Calculated properties

PET-MAD-S 1.6 (machine-learned potential) gives GeSi5C6 in P3m1 a volume of 10.6 Å3/atom.
PBE+U predicts that FeCo3Cr2O8 in Cm has a volume of 10.8 Å3/atom.
GGA-PBE gives In3GaO6 in R3 a volume of 12.4 Å3/atom.
CHGNet 0.3.0 (machine-learned potential) predicts that CoAgAl in P3m1 (+0.8% biaxial strain in the (0001) plane) has a volume of 14.7 Å3/atom.
GGA-PBE gives Sc3InN4 in P-43m (-1% biaxial strain in the (111) plane) a volume of 14.8 Å3/atom.
GGA-PBEsol predicts that In4AlAs5 in Cm (-3% uniaxial strain along [010]) has a volume of 26.7 Å3/atom.
GFN1-xTB (tight binding) gives B1 PbSe (+2% uniaxial strain along [110]) a volume of 26.1 Å3/atom. Experimentally, unstrained PbSe (Fm-3m) has a volume of 28.45 Å³/atom (120 K, diffraction).
GGA-PBEsol gives Ti5TaAl2C4 in P3m1 (-1.2% biaxial strain in the (0001) plane) a volume of 12.3 Å3/atom.
vdW-DF-cx predicts that HfTaTi2Si4 in Pmm2 (remark: doubtful) has a volume of 15.5 Å3/atom.
r2SCAN meta-GGA predicts that CuAuO2 in R-3m has a volume of 11.8 Å3/atom.
PET-OMAD-S (machine-learned potential) gives ScSbSe3 in R3m a volume of 24.6 Å3/atom.
PBE+D2 gives rock-salt CrN in Fm-3m (remark: not the ground state; doubtful) a volume of 8.8 Å3/atom. In the lab, CrN (Fm-3m) shows a volume of 8.92 Å³/atom (diffraction).
Stillinger-Weber (force field) gives 4H-ZnS in P63mc (-0.8% biaxial strain in the (0001) plane) a volume of 19.6 Å3/atom. Experimentally, unstrained ZnS (4-layer polytype, P63mc) has a volume of 19.81 Å³/atom (diffraction).
SCAN gives ScCuMn2S4 in P4/mmm (remark: doubtful) a volume of 17.9 Å3/atom.
SevenNet-0 (machine-learned potential) gives Ba2NbZrO6 in P4/mmm (-4.5% biaxial strain in the (100) plane) a volume of 14.1 Å3/atom.
r2SCAN meta-GGA predicts that dyscrasite (Ag3Sb) in Pmm2 has a volume of 19.7 Å3/atom. As measured, it has a volume of 18.69 Å³/atom (diffraction).
GGA-PBEsol gives IrRhCo2 in Cm (+2% uniaxial strain along [010]) a volume of 12.3 Å3/atom.
GFN1-xTB (tight binding) gives Pb3SnSe4 in P4/mmm (+2.4% uniaxial strain along [110]) a volume of 25.6 Å3/atom.
GGA-PBEsol gives zircon-type YVO4 a volume of 13.1 Å3/atom. Experiment gives YVO4 (I41/amd) a volume of 13.28 Å³/atom (diffraction).
optB88-vdW predicts that PtZnGa2 in P-3m1 has a volume of 18.1 Å3/atom.
GGA-PBEsol predicts that GeSi3O8 in P3 has a volume of 16.2 Å3/atom.
PET-OMAD-S (machine-learned potential) predicts that anticotunnite Na2S has a volume of 21.1 Å3/atom. When Na2S (Fm-3m) is measured, the volume is 23.39 Å³/atom (diffraction).
GGA-PBEsol predicts that Ca2TiRuO6 in I4/m has a volume of 11.1 Å3/atom.
DFT-LDA gives B5P3As2 in R3m (+2% biaxial strain in the (0001) plane) a volume of 12.5 Å3/atom.